At the LDA+SOC level, TiNbMo<sub>2</sub> [C2/m] shows a calculated band gap of 0.0 eV. According to r2SCAN meta-GGA, Li4Ag2BiSb [P-4m2] (2 + 2 superlattice) (remark: doubtful: the gap is so narrow that the bands may be crossed or inverted) has a calculated band gap of 0.0 eV. At the HSE06 hybrid DFT level, wurtzite AlP [P63mc] shows a calculated band gap of 2.8 eV. Experiment gives AlP (F-43m) a band gap of 2.45 eV (300 K, indirect absorption edge). At the r2SCAN meta-GGA level, Mn<sub>6</sub>AgZnCN [P4mm] ((1,1) superlattice) shows a calculated band gap of 0.0 eV. At the HSE06 hybrid DFT level, a two-dimensional crystal of MoTe<sub>2</sub> (bilayer, 180° twist, Te above a hollow site) shows a calculated band gap of 1.5 eV. At the GGA-PBEsol level, CdHg2Zn3Se3S3 [Cm] (1 + 1 superlattice) (remark: doubtful: the gap is so narrow that the bands may be crossed or inverted) shows a calculated band gap of 0.0 eV. At the TPSS level, NbMoAs<sub>2</sub> [P2<sub>1</sub>/m] shows a calculated band gap of 0.0 eV. According to r2SCAN+D3(BJ), Ti<sub>2</sub>MoWSe<sub>8</sub> [P-6m2] ((2,2) superlattice) has a calculated band gap of 0.0 eV.